Computed values

PBE gives LiNa5O3 (space group No. 67) a cell volume per atom of 14 Å³/atom.
r²SCAN+U gives Pt2FeNaO6 (space group No. 11) a maximum local magnetic moment of 3.93 Bohr magnetons, a magnetization of 0.00 T and a ferromagnetic stabilization energy relative to the lowest competing magnetic order of -34 meV per magnetic atom.
PBE gives TaAgCs2S4 (space group No. 70) an E_form of -1.1 eV atom⁻¹.
r2SCAN gives CuSrBaO3 (space group No. 44) a net magnetization of 0.0 μB/atom.
r²SCAN+D4 predicts that ZnTh2H4 (space group No. 140) has a net magnetization of 0.0 μB/atom.
r2SCAN predicts that MoUB4 (space group No. 65) (treated as non-magnetic) has a G of 203 GPa and a Young's modulus of elasticity of 483 GPa.
r²SCAN+U predicts that Al4Mn3CaO12 (space group No. 204) has a calculated VBM–CBM gap of 0.0 eV.
r2SCAN gives GdHg4Cd3 (space group Im-3m) a net magnetization of 1.0 μB/atom.
r2SCAN gives elpasolite ScNaCs2F6 (space group No. 225) an ion-clamped dielectric constant (r²SCAN) of 2.29.
r²SCAN+U predicts that potassium hexafluoromolybdate(III) (space group No. 225) (remark: the magnetic order is undecided) has a net magnetization of 0.3 μB/atom.
PBE gives FeMnKF6 (space group No. 216) an E_form of -2.4 eV atom⁻¹.
PBE gives GdMnSi (space group P4/nmm) a net magnetization of 1.8 μB/atom. In the lab, it shows a saturation moment per atom of 1.667 μB (magnetisation).
r2SCAN gives Cr3CsAs3 (space group No. 11) a mass per unit volume of 4.78 g/cc, an energy relative to competing phases of 94 meV per atom, a cohesive energy of 3.15 eV atom⁻¹ and a D(EF) of 0.29 per eV per atom.
r²SCAN+rVV10 predicts that Rb3Mg2PbBi3 (space group Pmmn) has a mass per unit volume of 5.57 g/cc, an energy relative to competing phases of 46 meV per atom and a cohesive energy of 2.36 eV atom⁻¹.
r²SCAN+rVV10 gives KPdSbO5 (space group C2/m) a G of 21 GPa and a Young's modulus of elasticity of 56 GPa.
r2SCAN gives SbSeOF7 (space group Cm) an E_form of -2.1 eV atom⁻¹.
r2SCAN predicts that SrBaPI (space group No. 166) has an E_form of -1.7 eV atom⁻¹.
PBE gives thallium indium ditelluride (space group No. 131) a net magnetization of 0.0 μB/atom.
HSE06 gives Cs2N8 (space group No. 44) a calculated VBM–CBM gap of 4.6 eV.
r2SCAN predicts that ReV2 (space group No. 164) has a G of 107 GPa and a Young's modulus of elasticity of 283 GPa.
PBE gives Zr2BSe (space group No. 194) (treated as non-magnetic) a cell volume per atom of 18 Å³/atom.
PBEsol, at 300 K with vibrations gives Au4PbBaS4 (space group No. 5) a PBEsol volume at 300 K including vibrational effects of 25.30 Å³/atom.
PBE gives Ta2CeSi2N (space group No. 123) a G of 92 GPa and a Young's modulus of elasticity of 233 GPa.
r2SCAN predicts that ordered K0.5Li0.5N3 (space group No. 5) has a cell volume per atom of 15 Å³/atom.